{"formula": "ordered Mg₀.₂₅Cd₀.₂₅Zn₀.₅S", "sg": "R3m", "xc": "r2SCAN", "formation energy [eV/atom]": -1.09}
{"formula": "LaSnZn", "sg": "P4/nmm", "case": "at the lattice parameters of MgLaSn", "xc": "optB86b-vdW", "average DOS within approximately ±0.2 eV of the Fermi level [states/eV per atom]": 0.785}
{"formula": "MnFe2Ni", "sg": "I4/mmm", "xc": "PBEsol", "remark": "doubtful", "magnetic moment per atom [μB per atom]": 0.48}
{"formula": "Ba₃Nb₂O₉Sr", "sg": "P-3m1", "case": "under biaxial strain of -2.4% in the (0001) plane", "observed": "unstrained Ba3Nb2O9Sr (P63/mmc): volume 16.33 Å³/atom (diffraction)", "xc": "r2SCAN", "V/N [A^3/atom]": 15.4}
{"formula": "NaCd2AlSe3S", "sg": "Cm", "xc": "WC", "remark": "doubtful: it includes the strain energy of another functional's geometry", "formation energy [eV/atom]": -0.80}
{"formula": "NbScV₄", "sg": "F-43m", "xc": "HSE06", "calculated Eg [eV]": 0.00}
{"formula": "cubic spinel O₄V₂Zn", "xc": "PET-OMat-S (machine-learned potential)", "remark": "not the ground state", "lowest zone-center optical phonon frequency (negative if imaginary) [cm-1]": 164.3}
{"formula": "cobalt distannide", "sg": "I4/mcm", "xc": "MACE-MPA-0 (machine-learned potential)", "formation energy [eV/atom]": -0.07}